Simulation summary

Calculations on Y3TaS7 (Cmcm, no. 63) with PBEsol (remark: doubtful) yield a one-third of the trace of the high-frequency dielectric tensor of 11.00 and a n_∞ (orientational average) of 3.317.
With PBEsol, we obtain for sodium alanate (Cmcm, no. 63) a one-third of the trace of the high-frequency dielectric tensor of 3.024 and a n_∞ (orientational average) of 1.739.
Calculations on AlGaV2O8 (C2/m, no. 12) with r2SCAN+D3(BJ)-ATM yield a one-third of the trace of the high-frequency dielectric tensor of 4.015 and a n_∞ (orientational average) of 2.004.
With PBEsol, we obtain for CsRbCaClI3 (Imm2, no. 44) a one-third of the trace of the high-frequency dielectric tensor of 3.137 and a n_∞ (orientational average) of 1.771.
Calculations on Sr2LuAsO6 (Fm-3m, no. 225) with BLYP yield a one-third of the trace of the high-frequency dielectric tensor of 4.174, a n_∞ (orientational average) of 2.043 and an extraordinary minus ordinary refractive index of 0.000.
With PBEsol, we obtain for Rb2AuAs (Cmcm, no. 63) (remark: doubtful) a one-third of the trace of the high-frequency dielectric tensor of 7.071 and a n_∞ (orientational average) of 2.659.
With PBEsol, we obtain for AlGa3S4Te2 (Cm, no. 8) a one-third of the trace of the high-frequency dielectric tensor of 6.638 and a n_∞ (orientational average) of 2.576.
With PBEsol, we obtain for LiSr2AgO4 (P4/mmm, no. 123) (remark: doubtful) a one-third of the trace of the high-frequency dielectric tensor of 4.826 and a n_∞ (orientational average) of 2.197.
With PBEsol, we obtain for Rb4Li4TeSe3 (I4mm, no. 107) a one-third of the trace of the high-frequency dielectric tensor of 4.316, a n_∞ (orientational average) of 2.078 and an extraordinary minus ordinary refractive index of -0.067.
Calculations on Li3SbSe3S (Cm, no. 8) with PBEsol yield a one-third of the trace of the high-frequency dielectric tensor of 5.763 and a n_∞ (orientational average) of 2.401.
With PBEsol, we obtain for magnesium tantalate (P42/mnm, no. 136) (ε_biax = +3% in the (001) plane) a one-third of the trace of the high-frequency dielectric tensor of 5.091, a n_∞ (orientational average) of 2.256, an extraordinary minus ordinary refractive index of 0.081 and a softest optical mode frequency at q = 0 (negative if unstable) of 16.14 cm⁻¹. Measurements on unstrained MgTa2O6 (P42/mnm) find a refractive index of 2.18 (along c, direct focusing in a polarizing microscope).
Calculations on CuNbO3 (C2/m, no. 12) (ε_biax = +2.4% in the (001) plane) with PBEsol (remark: doubtful) yield a one-third of the trace of the high-frequency dielectric tensor of 6.401 and a n_∞ (orientational average) of 2.530.
With LDA, we obtain for Cs2PtI2Br2 (Pmm2, no. 25) a one-third of the trace of the high-frequency dielectric tensor of 3.147 and a n_∞ (orientational average) of 1.774.
With HLE16, we obtain for Mg2BeHgZn2Te6 (C2) a one-third of the trace of the high-frequency dielectric tensor of 6.174 and a n_∞ (orientational average) of 2.485.
Calculations on indium oxide (Pmma, no. 51) with r2SCAN (remark: doubtful) yield a one-third of the trace of the high-frequency dielectric tensor of 4.638 and a n_∞ (orientational average) of 2.154. As measured, In2O3 (Ia-3) has an electronic permittivity of 3.95 and a refractive index of 1.9985 (minimum-deviation prism).
With PBEsol, we obtain for MgZn3CdTe5 (P1, no. 1) a one-third of the trace of the high-frequency dielectric tensor of 8.201 and a n_∞ (orientational average) of 2.864.
Calculations on hexagonal barium chloride with PBEsol yield a one-third of the trace of the high-frequency dielectric tensor of 3.415, a n_∞ (orientational average) of 1.848 and an extraordinary minus ordinary refractive index of -0.024. In experiments on BaCl2 (monoclinic), the refractive index is 1.7361 (anisotropic crystal).
With r2SCAN, we obtain for Li3BrI2 (Imm2, no. 44) a one-third of the trace of the high-frequency dielectric tensor of 2.931 and a n_∞ (orientational average) of 1.712.
Calculations on n = 3 Ruddlesden–Popper Sr4Ti3O10 with PBEsol yield a one-third of the trace of the high-frequency dielectric tensor of 5.658, a n_∞ (orientational average) of 2.379 and an extraordinary minus ordinary refractive index of -0.049. Experimentally, Sr4Ti3O10 (I4/mmm) has an electronic permittivity of 4.7 (powder, infrared reflectivity fit).
With PBEsol, we obtain for CdPb2S3 (Immm, no. 71) ((001) biaxial strain, ε_∥ = +1.6%, ε_⊥ = 0) (remark: doubtful) a one-third of the trace of the high-frequency dielectric tensor of 14.07 and a n_∞ (orientational average) of 3.751.
Calculations on AgIn2AlF6 (Fm-3m) with HLE16 yield a one-third of the trace of the high-frequency dielectric tensor of 2.695, a n_∞ (orientational average) of 1.642 and an extraordinary minus ordinary refractive index of 0.000.
Calculations on Ba3Be3AsP2H3 (R3, no. 146) with PBEsol yield a one-third of the trace of the high-frequency dielectric tensor of 9.538 and a n_∞ (orientational average) of 3.088.
Calculations on CaAl2Te4 (P4/nbm) (+1% biaxial strain in the (001) plane, other dimensions held) with PBEsol (remark: doubtful) yield a one-third of the trace of the high-frequency dielectric tensor of 8.579 and a n_∞ (orientational average) of 2.929.
Calculations on BiTeF (P63mc, no. 186) ((0001) biaxial strain, ε_∥ = +2%, ε_⊥ = 0) with SOGGA yield a one-third of the trace of the high-frequency dielectric tensor of 9.109 and a n_∞ (orientational average) of 3.018.